Simulation summary

Within r2SCAN meta-GGA, NaSCN in Pnma is found to have a volume of 19 Å³/atom. When NaSCN (Pnma) is measured, the volume is 19.36 Å³/atom (diffraction).

V6FeIr in Pm-3 was studied in r2SCAN meta-GGA, where its volume equals 13 Å³/atom.